First-principles data

## titanite-type CaGe2O5 [No. 15]
mBJ results
mean electron mass: 0.43 m_e

## ordered As2Te1.5S1.5 [No. 8], biaxially strained by -1.2% in the (001) plane
DFT (LDA) results
theoretical smallest direct gap: 0.903 eV

## ordered Sn1.5Si1.5N4 [No. 5], +1% [001] uniaxial strain
DFT (r2SCAN) results
mean electron mass: 0.27 m_e

## Al5 As4 In1 P2 [No. 156], +1% [1-100] uniaxial strain
hybrid DFT (HSE06) results
mean electron mass: 0.33 m_e

## wurtzite CdSe [No. 186]
SCAN+rVV10 results
volume: 28.4 Å³/atom
observed: volume = 28.05 Å³/atom (diffraction)

## ordered Cd0.5Hg0.5S0.25Se0.5Te0.25 [No. 38]
PET-OMat-S (machine-learned potential) results
volume: 30.9 Å³/atom

## Ni3Ag [I4/mmm]
PBEsol+DMFT results
largest lasting moment of a d shell in the paramagnet: 0.395 μB
largest instantaneous moment of a d shell: 1.019 μB
mass enhancement of the quasiparticles: 2.725

## LaNiSnSi [Cmcm], +5.4% shear strain between [100] and [010]
TASK results
density of states within about 0.2 eV of the Fermi level: 0.363 states/eV per atom

## La4PdO8 [Cmmm]
hybrid DFT (HSE06) results
remark: doubtful
hole mass (harmonic mean over directions): 2.608 m_e

## N1 Ti1 [No. 187]
MACE-MPA-0 (machine-learned potential) results
volume: 9.8 Å³/atom
observed: N1 Ti1 (Fm-3m): volume = 9.49 Å³/atom (diffraction)

## Ag2 Ba2 Hf1 S5 [No. 12]
DFT (r2SCAN) results
theoretical band gap: 0.70 eV

## Ce4Pt3AuIn2 [Amm2]
DFT (PBEsol) results
bulk modulus: 105 GPa

## Cu1 Ni1 Pd1 Sn1 [No. 47]
DFT (r2SCAN) results
energy of formation: -0.19 eV/atom

## ordered LaPdAl0.5In0.5Ga2 [No. 25]
DFT (r2SCAN) results
density of states within about 0.2 eV of the Fermi level: 0.434 states/eV per atom
shear modulus (Hill average): 40.16 GPa
Young's modulus (Hill average): 104.5 GPa
Poisson's ratio (Hill average): 0.301
longitudinal speed of sound in a polycrystal: 4.401 km/s
transverse speed of sound in a polycrystal: 2.350 km/s

## O4 Sn1 Ti1 [No. 19], cell parameters taken from TiVO4
DFT (r2SCAN) results
theoretical band gap: 3.38 eV

## As1 B4 P2 Sb1 [No. 6], +3% shear, axes [010] and [001]
hybrid DFT (HSE06) results
mean electron mass: 0.30 m_e

## Ag1 Co7 [No. 225]
DFT (PBEsol) results
net moment: 1.43 μB/atom

## F6 Re1 [No. 162]
r2SCAN+D3(BJ) results
lattice constant a: 4.882 Å
lattice constant c: 4.592 Å
density: 5.260 g/cm³
mean distance to the nearest neighbour: 1.852 Å
observed: F6 Re1 (phase not stated): density = 4.06 g/cm³ (single crystal)

## Ag2 Ge1 Mg1 Te4 [No. 5]
DFT (PBEsol) results
volume: 31.0 Å³/atom

## Cl2 H4 Mn1 O2 [No. 12]
DFT (LDA) results
remark: not the ground state
largest spin moment on one atom: 4.331 μB

## SnS2 [P21/c], -3% biaxial strain in the (100) plane, other dimensions held
rev-vdW-DF2 results
energy relative to the unstrained cell: 6.757 meV/atom
mean in-plane stress, positive in tension: -1.215 GPa

## ordered AlP0.5As0.5 [No. 122]
GFN1-xTB (tight binding) results
volume: 21.4 Å³/atom

## AsSO [I4/mmm]
DFT (LDA) results
density of states within about 0.2 eV of the Fermi level: 0.121 states/eV per atom

## S1 Sb1 Sc2 [No. 166]
DFT (r2SCAN) results
density of states within about 0.2 eV of the Fermi level: 0.460 states/eV per atom
mean Fermi velocity: 4.763 10⁵ m/s
shear modulus (Hill average): 53.09 GPa
Young's modulus (Hill average): 131.4 GPa
elastic constant C11: 142.4 GPa
elastic constant C12: 39.86 GPa